DFT results

Crystal	Space group	System	Theory	Result	measured
monoclinic NaSbS2	C2/c	(001) surface, 8.5 Å film	HSEsol	calculated lowest direct bandgap 1.317 eV	NaSbS2 (alloy, Fm-3m): smallest direct gap = 2.0 eV (film, optical absorption)
K2Pb2AsSb	P3m1	-	DFT (PBEsol)	calculated lowest direct bandgap 0.533 eV	-
MoTe2	P-6m2	free-standing 2D crystal, 1-layer	hybrid DFT (HSE06)	calculated lowest direct bandgap 1.491 eV; directionally averaged hole effective mass (harmonic mean) 0.554 m₀	MoTe2 (P63/mmc): smallest direct gap = 1.06 eV (roughly, as the A exciton's energy, at an unstated temperature, by spectroscopic ellipsometry, on exfoliated multilayer flakes)
(11-20)-oriented MgPbSSe surface	P-6m2	slab thickness = 10.0 Å	SCAN	calculated lowest direct bandgap 1.327 eV	-
Ag2CdP2S6	C2/c	-	HSE06+D3	calculated lowest direct bandgap 2.995 eV; directionally averaged hole effective mass (harmonic mean) 1.103 m₀	band gap = 2.49 eV (298 K, diffuse reflectance)
(100)-oriented RbCaCl3 surface	I4/mcm	slab thickness = 11.0 Å	hybrid DFT (HSE06)	calculated lowest direct bandgap 6.088 eV	-
(11-20)-oriented MgAs2O6 surface	P-31m	slab thickness = 4.8 Å	DFT (PBEsol)	calculated lowest direct bandgap 1.968 eV	-
(010)-oriented BaCuBiSe3 surface	P2_1/m	slab thickness = 4.2 Å	hybrid DFT (HSE06)	calculated lowest direct bandgap 2.310 eV	-
HgGaSbTe	R3m	(11-20) surface, 11.1 Å film	MS0	calculated lowest direct bandgap 0.670 eV	-
Ba2InO3F	P4/nmm	-	hybrid DFT (HSE06)	calculated lowest direct bandgap 4.465 eV	-
Ti2Se3	R-3c	(10-11) surface, 5.2 Å film	HSEsol	calculated lowest direct bandgap 0.761 eV	-
KNa2P	Fm-3m	(110) surface, 12.7 Å film	hybrid DFT (HSE06)	calculated lowest direct bandgap 0.927 eV	-